Computed values

crystal; symmetry; system; functional; remark; result; observed
trigonal Na3AsP2H18; P-3m1; -; DFT-PBE; -; "cell parameter a 6.496 Å; c-axis lattice parameter 6.088 Å; crystal density 1.671 g cm⁻³; mean nearest-neighbour (NN) spacing 1.659 Å; minimum first-shell distance around As 1.634 Å; distance from As to its farthest first-shell neighbor 1.634 Å"; -
orthorhombic Na3SbAs2Cl2; Fmm2; at 4.5 GPa; DFT-PBEsol; -; "cell parameter a 8.918 Å; cell parameter along the b axis 11.35 Å; c-axis lattice parameter 6.553 Å; crystal density 4.119 g cm⁻³; mean nearest-neighbour (NN) spacing 2.756 Å; minimum first-shell distance around Na 2.761 Å"; -
rhombohedral Ag2TaNbO6; R3; -2% biaxial strain in the (0001) plane; DFT-PBEsol; -; "cell parameter a 5.366 Å; c-axis lattice parameter 14.15 Å; crystal density 8.270 g cm⁻³; mean nearest-neighbour (NN) spacing 2.020 Å; minimum first-shell distance around Ta 1.955 Å; distance from Ta to its farthest first-shell neighbor 2.022 Å"; -
tetragonal IrCu7; P4/mmm; -0.75% uniaxial strain along [110]; DFT-PBEsol; -; "cell parameter a 3.614 Å; c-axis lattice parameter 7.237 Å; crystal density 11.19 g cm⁻³; mean nearest-neighbour (NN) spacing 2.530 Å; minimum first-shell distance around Ir 2.547 Å; distance from Ir to its farthest first-shell neighbor 2.590 Å"; -
orthorhombic Sn4SSe2Te; Pmm2; -1% biaxial strain in the (001) plane; DFT-PBEsol; -; "cell parameter a 4.167 Å; cell parameter along the b axis 5.949 Å; c-axis lattice parameter 8.551 Å; crystal density 6.208 g cm⁻³; mean nearest-neighbour (NN) spacing 2.881 Å; minimum first-shell distance around Sn 2.783 Å"; -
trigonal Nb2Se3Te; P3m1; P3m1 order with 20% unlike pairs; PBE+D3(BJ); -; "cell parameter a 3.465 Å; c-axis lattice parameter 12.42 Å; crystal density 7.079 g cm⁻³; mean nearest-neighbour (NN) spacing 2.621 Å"; -
rhombohedral In3Al4P3As4; R3m; +1.6% uniaxial strain along [0001]; DFT-PBEsol; -; "cell parameter a 4.054 Å; c-axis lattice parameter 71.08 Å; crystal density 4.160 g cm⁻³; mean nearest-neighbour (NN) spacing 2.467 Å; minimum first-shell distance around P 2.372 Å; distance from P to its farthest first-shell neighbor 2.573 Å"; -
hexagonal CaZn5; P6/mmm; -; DFT-PBE; -; "cell parameter a 5.409 Å; c-axis lattice parameter 4.229 Å; crystal density 5.687 g cm⁻³; mean nearest-neighbour (NN) spacing 2.711 Å"; a = 5.4, c = 4.22 Å (Zn5Ca type)
rock-salt GeSe; -; at 4 GPa; DFT-PBEsol; -; "cell parameter a 5.456 Å; crystal density 6.200 g cm⁻³; mean nearest-neighbour (NN) spacing 2.728 Å; minimum first-shell distance around Ge 2.728 Å; distance from Ge to its farthest first-shell neighbor 2.728 Å; volumetric strain -5.161 %"; "GeSe (high-temperature cubic B1, Fm-3m) at ambient pressure: a = 5.73 Å; GeSe (orthorhombic, Pnma) at ambient pressure: density 5.6 g/cm³ (298 K)"
tetragonal LaBiGa2O6; P4/mmm; at 3 GPa; DFT-PBE; -; "cell parameter a 3.890 Å; c-axis lattice parameter 7.768 Å; crystal density 8.241 g cm⁻³; mean nearest-neighbour (NN) spacing 2.102 Å; minimum first-shell distance around Ga 1.933 Å; distance from Ga to its farthest first-shell neighbor 1.951 Å"; -
Cr2Tl; I4/mmm; -; DFT-PBEsol; -; "cell parameter a 3.033 Å; c-axis lattice parameter 9.548 Å; crystal density 11.66 g cm⁻³; mean nearest-neighbour (NN) spacing 2.537 Å"; -
tetragonal KInSe2; I-42d; -; DFT-PBE; -; "cell parameter a 7.570 Å; c-axis lattice parameter 9.635 Å; crystal density 3.751 g cm⁻³; mean nearest-neighbour (NN) spacing 2.794 Å; minimum first-shell distance around K 3.303 Å; distance from K to its farthest first-shell neighbor 3.303 Å"; -
CdMnSSe; R3m; +2% biaxial strain in the (0001) plane; DFT-PBEsol; -; "cell parameter a 3.853 Å; c-axis lattice parameter 18.36 Å; crystal density 5.875 g cm⁻³; mean nearest-neighbour (NN) spacing 2.650 Å; minimum first-shell distance around S 2.588 Å; distance from S to its farthest first-shell neighbor 2.736 Å"; -
beta-Si3N4; -; -1.6% biaxial strain in the (0001) plane; DFT-PBEsol; -; "cell parameter a 7.503 Å; c-axis lattice parameter 2.932 Å; crystal density 3.259 g cm⁻³; mean nearest-neighbour (NN) spacing 1.718 Å; minimum first-shell distance around N 1.713 Å; distance from N to its farthest first-shell neighbor 1.732 Å"; "unstrained Si3N4 (P63/m): a = 7.602, c = 2.906 Å (150 K, diffraction); unstrained Si3N4 (β, P63/m): density 3.187 g/cm³ (theoretical density from lattice)"
Gd4Co4Ge7; I4/mmm; -; PBE+U; -; "cell parameter a 13.86 Å; c-axis lattice parameter 5.422 Å"; -
MnP-type FeAs; -; -; DFT-PBEsol; -; "cell parameter a 5.383 Å; cell parameter along the b axis 3.219 Å; c-axis lattice parameter 5.961 Å; crystal density 8.410 g cm⁻³; mean nearest-neighbour (NN) spacing 2.304 Å"; a = 5.442, b = 3.373, c = 6.028 Å (orthorhombic MnP-type, 300 K, Pnma setting, diffraction, on the paper's own axes), density 7.83 g/cm³ (298 K)
trigonal InBNAs; P3m1; -; rev-vdW-DF2; -; "cell parameter a 2.973 Å; c-axis lattice parameter 15.58 Å; crystal density 5.977 g cm⁻³; mean nearest-neighbour (NN) spacing 2.114 Å; minimum first-shell distance around As 1.991 Å; distance from As to its farthest first-shell neighbor 2.077 Å"; -
orthorhombic CoNi2Si6; Immm; -2% uniaxial strain along [010]; DFT-r2SCAN; -; "cell parameter a 3.808 Å; cell parameter along the b axis 5.227 Å; c-axis lattice parameter 11.43 Å; crystal density 5.035 g cm⁻³; mean nearest-neighbour (NN) spacing 2.298 Å; minimum first-shell distance around Co 2.289 Å"; -
Pb7GeO8; Cm; +2% biaxial strain in the (001) plane; rev-vdW-DF2; -; "cell parameter a 5.197 Å; cell parameter along the b axis 5.030 Å; c-axis lattice parameter 23.18 Å; crystal density 9.047 g cm⁻³; mean nearest-neighbour (NN) spacing 2.184 Å; minimum first-shell distance around Ge 1.880 Å"; -
orthorhombic Ba3B2As4; P212121; at 8 GPa; DFT-PBEsol; doubtful; cell parameter a 4.241 Å; -
cubic Co4Cd8C; Fd-3m; -; DFT-PBE; -; cell parameter a 12.07 Å; -
orthorhombic Hf2SnGeO8; Cmmm; +1% biaxial strain in the (001) plane; DFT-PBEsol; -; "cell parameter a 6.711 Å; cell parameter along the b axis 6.770 Å; c-axis lattice parameter 6.207 Å; crystal density 7.964 g cm⁻³; mean nearest-neighbour (NN) spacing 1.987 Å; minimum first-shell distance around Sn 2.054 Å"; -
trigonal Nb3MoCrN5; P3m1; at 3 GPa; DFT-PBEsol; -; "cell parameter a 2.874 Å; c-axis lattice parameter 13.85 Å; crystal density 8.324 g cm⁻³; mean nearest-neighbour (NN) spacing 2.148 Å; minimum first-shell distance around Cr 2.080 Å; distance from Cr to its farthest first-shell neighbor 2.081 Å"; -
trigonal GaAlNP; P3m1; -1.2% uniaxial strain along [11-20]; DFT-PBEsol; -; "cell parameter a 3.507 Å; c-axis lattice parameter 5.823 Å; crystal density 3.829 g cm⁻³; mean nearest-neighbour (NN) spacing 2.030 Å; minimum first-shell distance around Ga 2.084 Å; distance from Ga to its farthest first-shell neighbor 2.337 Å"; -